DFT results

CdZn4Se5 (I-4m2), -0.8% uniaxial strain along [110] by PET-OMat-S (machine-learned potential) => strain energy per atom 0.188 meV/atom, σ_uniaxial (tensile > 0) -0.317 GPa
HfZr2NbO8 (R-3m) by r2SCAN+rVV10 => atomic volume 11 Å³/atom
LiAlZr2O6 (Pmm2, No. 25) by LAK (remark: doubtful) => hole effective mass (harmonic mean over directions) 1.922 m0
K2LiVS4 (Fddd) by DFT-PBEsol => longest V bond length in the first coordination shell 2.148 Å
Rb4PCl (P-6m2, No. 187) by DFT-PBEsol => density 3.239 g/cm³, avg. NN distance r_NN 3.334 Å, lattice parameter a 5.684 Å, length of lattice vector c 7.482 Å, mean radius of the first coordination shell around the rubidium site 3.687 Å
LaLuO3 (P3m1) by DFT-PBE => ΔE_f -3.5 eV per atom
NbZr2Al3N6 (P3m1, No. 156) by MACE-MPA-0 (machine-learned potential) => bulk modulus K 227 GPa
4H-SiC (P63mc, No. 186), starting from the P63mc structure by vdW-DF-cx => theoretical band gap 2.2 eV; vs lab value: band gap = 3.26 eV (4H polytype)
fluorite-type PtSn2 (Fm-3m) by MS2 => atomic volume 22 Å³/atom; vs lab value: volume = 22.25 Å³/atom (diffraction)
MoSe2, sheet, +1% uniaxial strain along a shortest lattice vector, other dimensions held by DFT-PBEsol => strain energy per atom 1.052 meV/atom, in-plane uniaxial stress (+ tensile, − compressive) 1.140 N/m
hcp Co, (0001) plane strained biaxially by +0.8% by PET-OMat-S (machine-learned potential) => strain energy per atom 1.551 meV/atom, direction-averaged in-plane stress σ_ip (positive for tension) 2.845 GPa
PbTi2NbO6 (P4/mmm, No. 123) by DFT-PBE (remark: doubtful: it includes the strain energy of another functional's geometry) => ΔE_f -2.1 eV per atom
ZnGeN2 (P-6m2, No. 187) by PBE+D3(BJ) (remark: without LO-TO splitting) => top zone-centre optical mode 636 1/cm; vs lab value: ZnGeN2 (Pna21): highest zone-centre phonon = 785.9 cm⁻¹ (single crystal, polarized micro-Raman)
VNCl (Cmmm, No. 65) by DFT-PBE (remark: without LO-TO splitting) => top zone-centre optical mode 753 1/cm
V2SeS (Pmmn, No. 59), (010) plane strained biaxially by -1.6% by DFT-PBE => density of states N(E) averaged over approximately E_F ± 0.2 eV 0.832 states/eV per atom
GeSb2Se2Te2 (I-4m2) by DFT (r2SCAN) => atomic volume 28 Å³/atom